Ba4C3F (space group Pm-3m), keeping the Ba4O3F lattice
functional: DFT-LDA
DOS near E_F (about ±0.2 eV): 1.186 states/eV per atom

SnMgTe2 (space group P3m1)
functional: r²SCAN+rVV10
mass per unit volume: 4.801 g/cm3
mean NN distance: 2.848 Å
lattice parameter a: 4.397 Å
cell parameter along the c axis: 16.45 Å
mean distance between the magnesium site and the 4 closest atoms: 2.767 Å

MoFe2AlN (space group P4/mmm)
functional: r²SCAN+rVV10
calculated E_g: 0.00 eV

ZnV2N4 (space group Fd-3m), keeping the ZnTa2N4 lattice
functional: DFT (PBEsol)
remark: without LO-TO splitting
maximum zone-center phonon frequency (no LO-TO splitting): 626 cm^-1

HfV3C2N2 (space group P3m1)
functional: DFT (PBEsol)
remark: without LO-TO splitting
maximum zone-center phonon frequency (no LO-TO splitting): 667 cm^-1

Cs2PbF6 (space group P-3m1), P = 4.5 GPa
functional: hybrid DFT (HSE06)
calculated E_g: 5.93 eV

HgSc4As4S (space group R3m)
functional: MACE-MPA-0 (machine-learned potential)
lowest zone-center optical phonon frequency (negative if imaginary): 10.86 cm^-1

lithium stannate (space group Cmmm), +1.2% uniaxial strain parallel to [100]
functional: hybrid DFT (HSE06)
calculated smallest direct gap: 4.408 eV
ΔE vs. the undeformed cell: 1.134 meV per atom
tension-positive uniaxial stress: 2.893 GPa

In2AlP2As (space group Cm)
functional: DFT (r2SCAN)
calculated E_g: 1.30 eV

tungstic oxide (space group P-421m), +1.5% biaxial (001) strain at constant perpendicular cell length
functional: B3LYP
lowest zone-center optical phonon frequency (negative if imaginary): 71.06 cm^-1

cubic perovskite BaMoO3
functional: DFT-LDA
DOS near E_F (about ±0.4 eV): 0.367 states/eV per atom

Mg2Zn4SeS4Te (space group P3)
functional: DFT (r2SCAN)
formation energy: -1.09 eV atom⁻¹

Ta5Mo2 (space group R-3m)
functional: GAM
calculated E_g: 0.00 eV

molybdenum diphosphide (space group C2/m)
functional: DFT (PBEsol)
DOS near E_F (about ±0.2 eV): 0.223 states/eV per atom

Nowotny–Juza lithium zinc phosphide
functional: PET-MAD-S 1.6 (machine-learned potential)
volume per atom: 15.5 Å³ per atom
experiment: volume = 16.08 Å³/atom (diffraction)

Co2ZrSi2 (space group Fmmm)
functional: hybrid DFT (HSE06)
calculated E_g: 0.00 eV